Computed values

compound  space group  case  theory  remark  result  observed
MgSb<sub>2</sub>Te<sub>2</sub>Se<sub>2</sub>  R-3m  temperature: 300  Boltzmann equation in r2SCAN+rVV10  -  r2SCAN BTE lattice thermal conductivity at 300 K, averaged over x, y and z 1.48 W/m·K; worst-direction phonon thermal conductivity k<sub>ph</sub> at 300 K (Boltzmann transport, r2SCAN) 0.63 W/m·K; ratio of maximum to minimum directional lattice thermal conductivity at 300 K from the Boltzmann transport equation with the r2SCAN functional 3.04; average phonon linewidth-to-frequency ratio at 300 K from the Boltzmann transport equation with r2SCAN 5.31 %; fraction of the phonon thermal conductivity carried by interband tunneling at 300 K (r2SCAN BTE) 14.18 %  -
calcite-type AlBO<sub>3</sub>  -  temperature: 300  Boltzmann equation in r2SCAN  -  r2SCAN BTE lattice thermal conductivity at 300 K, averaged over x, y and z 44.33 W/m·K; worst-direction phonon thermal conductivity k<sub>ph</sub> at 300 K (Boltzmann transport, r2SCAN) 42.58 W/m·K; ratio of maximum to minimum directional lattice thermal conductivity at 300 K from the Boltzmann transport equation with the r2SCAN functional 1.06; average phonon linewidth-to-frequency ratio at 300 K from the Boltzmann transport equation with r2SCAN 0.55 %; fraction of the phonon thermal conductivity carried by interband tunneling at 300 K (r2SCAN BTE) 1.03 %  -
KBa<sub>3</sub>VAs<sub>4</sub>  P-43n  temperature: 300  Boltzmann equation in r2SCAN  -  r2SCAN BTE lattice thermal conductivity at 300 K, averaged over x, y and z 0.76 W/m·K; worst-direction phonon thermal conductivity k<sub>ph</sub> at 300 K (Boltzmann transport, r2SCAN) 0.76 W/m·K; ratio of maximum to minimum directional lattice thermal conductivity at 300 K from the Boltzmann transport equation with the r2SCAN functional 1.00; mean phonon Γ/ω (r2SCAN, 300 K) 2.3 %; r2SCAN coherence fraction κ<sub>C</sub>/(κ<sub>P</sub> + κ<sub>C</sub>) at 300 K 28 %  -
Li<sub>2</sub>Ge<sub>2</sub>O<sub>5</sub>  Imm2  temperature: 300  Boltzmann equation in r2SCAN  -  r2SCAN BTE lattice thermal conductivity at 300 K, averaged over x, y and z 26.87 W/m·K; smallest principal value of the lattice thermal conductivity tensor at 300 K calculated with the r²SCAN functional 8.33 W/m·K; maximum-to-minimum directional phonon thermal conductivity ratio at 300 K from the r²SCAN functional 7.2; mean phonon Γ/ω (r2SCAN, 300 K) 1.0 %; fraction of the phonon thermal conductivity carried by interband tunneling at 300 K (r2SCAN BTE) 0.87 %  -
cristobalite-type BAsO4  I-4  temperature: 300, grain: 20  Boltzmann equation in r2SCAN  -  r2SCAN BTE lattice thermal conductivity at 300 K, averaged over x, y and z 42.23 W/m·K; worst-direction phonon thermal conductivity k<sub>ph</sub> at 300 K (Boltzmann transport, r2SCAN) 37.44 W/m·K; ratio of maximum to minimum directional lattice thermal conductivity at 300 K from the Boltzmann transport equation with the r2SCAN functional 1.19; average phonon linewidth-to-frequency ratio at 300 K from the Boltzmann transport equation with r2SCAN 0.69 %; fraction of the phonon thermal conductivity carried by interband tunneling at 300 K (r2SCAN BTE) 0.23 %; r2SCAN orientationally averaged lattice thermal conductivity κ<sub>lat</sub> for 20 nm grains at 300 K 9.9 W/m·K  -
KSrTiTaO6  F-43m  temperature: 300, grain: 20  Boltzmann equation in r2SCAN  -  r2SCAN BTE lattice thermal conductivity at 300 K, averaged over x, y and z 3.02 W/m·K; worst-direction phonon thermal conductivity k<sub>ph</sub> at 300 K (Boltzmann transport, r2SCAN) 3.02 W/m·K; ratio of maximum to minimum directional lattice thermal conductivity at 300 K from the Boltzmann transport equation with the r2SCAN functional 1.00; average phonon linewidth-to-frequency ratio at 300 K from the Boltzmann transport equation with r2SCAN 6.47 %; fraction of the phonon thermal conductivity carried by interband tunneling at 300 K (r2SCAN BTE) 32.52 %; r2SCAN orientationally averaged lattice thermal conductivity κ<sub>lat</sub> for 20 nm grains at 300 K 2.8 W/m·K  -
Ba<sub>7</sub>Ru<sub>2</sub>O<sub>12</sub>  P2<sub>1</sub>2<sub>1</sub>2  temperature: 300  Boltzmann equation in r2SCAN  without scattering by spins  r2SCAN BTE lattice thermal conductivity at 300 K, averaged over x, y and z 1.32 W/m·K; worst-direction phonon thermal conductivity k<sub>ph</sub> at 300 K (Boltzmann transport, r2SCAN) 1.17 W/m·K; ratio of maximum to minimum directional lattice thermal conductivity at 300 K from the Boltzmann transport equation with the r2SCAN functional 1.31  -
MgSb<sub>2</sub>I<sub>2</sub>  P-3m1  temperature: 300  Boltzmann equation in r2SCAN+rVV10  -  r2SCAN BTE lattice thermal conductivity at 300 K, averaged over x, y and z 4.19 W/m·K; worst-direction phonon thermal conductivity k<sub>ph</sub> at 300 K (Boltzmann transport, r2SCAN) 0.55 W/m·K; ratio of maximum to minimum directional lattice thermal conductivity at 300 K from the Boltzmann transport equation with the r2SCAN functional 10.83; average phonon linewidth-to-frequency ratio at 300 K from the Boltzmann transport equation with r2SCAN 3.67 %; fraction of the phonon thermal conductivity carried by interband tunneling at 300 K (r2SCAN BTE) 1.40 %  -
NiPtSe<sub>2</sub>Br<sub>2</sub>  P-3m1  temperature: 300  Boltzmann equation in r2SCAN+rVV10  without scattering by spins  r2SCAN BTE lattice thermal conductivity at 300 K, averaged over x, y and z 16.21 W/m·K; worst-direction phonon thermal conductivity k<sub>ph</sub> at 300 K (Boltzmann transport, r2SCAN) 0.59 W/m·K; κ<sub>L</sub>,max/κ<sub>L</sub>,min (r2SCAN+vdW, 300 K) 40.7  -
Ca<sub>3</sub>Sb<sub>2</sub>  Pnma  temperature: 300  Boltzmann equation in r2SCAN  -  r2SCAN BTE lattice thermal conductivity at 300 K, averaged over x, y and z 1.70 W/m·K; worst-direction phonon thermal conductivity k<sub>ph</sub> at 300 K (Boltzmann transport, r2SCAN) 1.36 W/m·K; ratio of maximum to minimum directional lattice thermal conductivity at 300 K from the Boltzmann transport equation with the r2SCAN functional 1.53; average phonon linewidth-to-frequency ratio at 300 K from the Boltzmann transport equation with r2SCAN 1.95 %; fraction of the phonon thermal conductivity carried by interband tunneling at 300 K (r2SCAN BTE) 11.49 %  -
CuTa<sub>3</sub>O<sub>8</sub>  P2<sub>1</sub>/c  temperature: 300  Boltzmann equation in r2SCAN  -  r2SCAN BTE lattice thermal conductivity at 300 K, averaged over x, y and z 4.69 W/m·K; smallest principal value of the lattice thermal conductivity tensor at 300 K calculated with the r²SCAN functional 2.93 W/m·K; maximum-to-minimum directional phonon thermal conductivity ratio at 300 K from the r²SCAN functional 1.9; mean phonon Γ/ω (r2SCAN, 300 K) 2.3 %; fraction of the phonon thermal conductivity carried by interband tunneling at 300 K (r2SCAN BTE) 14.76 %  -
HfSiO<sub>4</sub>  I4<sub>1</sub>/amd  temperature: 300  Boltzmann equation in r2SCAN  -  r2SCAN BTE lattice thermal conductivity at 300 K, averaged over x, y and z 20.29 W/m·K; smallest principal value of the lattice thermal conductivity tensor at 300 K calculated with the r²SCAN functional 19.3 W/m·K; ratio of maximum to minimum directional lattice thermal conductivity at 300 K from the Boltzmann transport equation with the r2SCAN functional 1.15; average phonon linewidth-to-frequency ratio at 300 K from the Boltzmann transport equation with r2SCAN 1.00 %; fraction of the phonon thermal conductivity carried by interband tunneling at 300 K (r2SCAN BTE) 1.60 %  thermal conductivity = 13.3 W/(m K) (polycrystal, 97.6% dense, 303 K, laser flash and hot disk)
K<sub>2</sub>Ba<sub>6</sub>Cd<sub>7</sub>Sn<sub>9</sub>Ge<sub>30</sub>  R3  temperature: 300  Boltzmann equation in r2SCAN+rVV10  -  r2SCAN BTE lattice thermal conductivity at 300 K, averaged over x, y and z 0.57 W/m·K; worst-direction phonon thermal conductivity k<sub>ph</sub> at 300 K (Boltzmann transport, r2SCAN) 0.52 W/m·K; ratio of maximum to minimum directional lattice thermal conductivity at 300 K from the Boltzmann transport equation with the r2SCAN functional 1.13; mean relative phonon linewidth at 300 K (dispersion-corrected r2SCAN) 2.2 %; coherence fraction κ<sub>C</sub>/(κ<sub>P</sub> + κ<sub>C</sub>) at 300 K in vdW-corrected r2SCAN 32 %  -
TmYO<sub>2</sub>BrCl  P3m1  temperature: 300  Boltzmann equation in r2SCAN+D4  -  r2SCAN BTE lattice thermal conductivity at 300 K, averaged over x, y and z 11.81 W/m·K; mean relative phonon linewidth at 300 K (dispersion-corrected r2SCAN) 1.1 %; fraction of the phonon thermal conductivity carried by interband tunneling at 300 K (r2SCAN BTE) 1.00 %  -
RbMgAlP2  P2/m  temperature: 300  Boltzmann equation in r2SCAN  -  r2SCAN BTE lattice thermal conductivity at 300 K, averaged over x, y and z 4.91 W/m·K; smallest principal value of the lattice thermal conductivity tensor at 300 K calculated with the r²SCAN functional 2.44 W/m·K; maximum-to-minimum directional phonon thermal conductivity ratio at 300 K from the r²SCAN functional 2.8; mean phonon Γ/ω (r2SCAN, 300 K) 1.1 %; fraction of the phonon thermal conductivity carried by interband tunneling at 300 K (r2SCAN BTE) 2.38 %  -
Ba<sub>2</sub>Pb<sub>3</sub>O<sub>8</sub>  C2/m  temperature: 300  Boltzmann equation in r2SCAN  -  r2SCAN BTE lattice thermal conductivity at 300 K, averaged over x, y and z 4.57 W/m·K; worst-direction phonon thermal conductivity k<sub>ph</sub> at 300 K (Boltzmann transport, r2SCAN) 3.79 W/m·K; ratio of maximum to minimum directional lattice thermal conductivity at 300 K from the Boltzmann transport equation with the r2SCAN functional 1.44; average phonon linewidth-to-frequency ratio at 300 K from the Boltzmann transport equation with r2SCAN 2.66 %; fraction of the phonon thermal conductivity carried by interband tunneling at 300 K (r2SCAN BTE) 5.24 %  -